Calculated properties

Compound; Symmetry; Case; experiment; Method; Result
Ba2UCu2S5; C2/m; -; -; optB88-vdW+U+SOC; "maximum local spin moment 1.709 μB; magnitude of the largest atomic orbital magnetic moment 1.888 μB"
BiVCl6; R-3; uniaxially strained by -1% along [0001]; -; BEEF-vdW; "maximum local spin moment 1.857 μB; strain energy per atom 0.365 meV atom⁻¹; uniaxial stress (+ tensile, − compressive) -0.383 GPa"
CdMnS2; Cm; biaxially strained by +1% in the (100) plane, cell otherwise fixed; -; DFT (LDA); maximum local spin moment 4.296 μB
Hf3VO8; P-4m2; -; -; TPSS; maximum local spin moment 1.040 μB
CsTmS2; R-3m; (0001) in-plane biaxial strain of +2%; -; DFT-r2SCAN; maximum local spin moment 1.826 μB
Cs2ReF6; P-3m1; (0001) in-plane biaxial strain of +1.5%; -; OFR2; maximum local spin moment 2.508 μB
C14H24N2NiO15P4; C2/c; at 1 GPa; -; r2SCAN+rVV10; maximum local spin moment 1.681 μB
MnNiGe; P6_3/mmc; up-up-down-down antiferromagnetic order; -; MVS; maximum local spin moment 3.481 μB
1:2 ordered perovskite Ba3NiNb2O9; -; -; ordered moment = 1.81 μB (for Ni, 2 K, neutron powder diffraction); BEEF-vdW; maximum local spin moment 1.590 μB
Ba2RuFeO6; Fm-3m; uniaxially strained by -1.5% along [111]; -; DFT-HSE06; maximum local spin moment 4.169 μB
PdFe2Te4; C2/m; spins up-down-up-down; -; AM05; maximum local spin moment 0.985 μB
CrSCl; P3m1; -; -; HLE17; maximum local spin moment 3.376 μB
FeB-type MnB; -; all spins aligned parallel; -; DFT-PBEsol; "maximum local spin moment 1.793 μB; N(E) within ~0.4 eV of EF 0.605 states/eV per atom; spin polarisation near the Fermi level 27.61 %"
Mn3ZnSeTe3; P3m1; on the lattice of Cd3ZnSeTe3; -; DFT-HSE06; "maximum local spin moment 4.586 μB; median photon energy of the optical transitions 5.472 eV"
Cs4RuO4; C2/m; -; -; DFT-r2SCAN; maximum local spin moment 1.331 μB
NaFeSb2O6; R3; at the lattice parameters of NaFeBi2O6; -; DFT-PBEsol; maximum local spin moment 3.933 μB